Crystal	Space group	System	Functional	Result	measured
Mo2Se3Te	P3m1	-	HSE06@PBE	computed largest spacing between adjacent energy levels near the Fermi level 1.179 eV; computed highest occupied to lowest unoccupied eigenvalue gap 1.179 eV	Mo2Se3Te (alloy, P63/mmc): optical gap = 1.42 eV (1 layer, photoluminescence peak)
triclinic BiSbSe2Te	P-1	I_Se (next to 2 Bi and 1 Sb), substitution level 1/12	r2SCAN+rVV10	computed largest spacing between adjacent energy levels near the Fermi level 0.808 eV; computed highest occupied to lowest unoccupied eigenvalue gap 0.000 eV	undoped BiSbSe2Te (alloy, R-3m): band gap = 0.16 eV (300 K, onset of infrared transmittance)
cubic K4H3F	Pm-3m	-	RS-DDH	computed largest spacing between adjacent energy levels near the Fermi level 6.181 eV; computed highest occupied to lowest unoccupied eigenvalue gap 6.181 eV	-
orthorhombic InGeI3	Cmcm	V_I⁰ (site 2 of 2), cell size N_atoms = 30	B3PW91	computed largest spacing between adjacent energy levels near the Fermi level 1.944 eV; largest local spin magnetic moment μ_spin 0.104 μ_B	-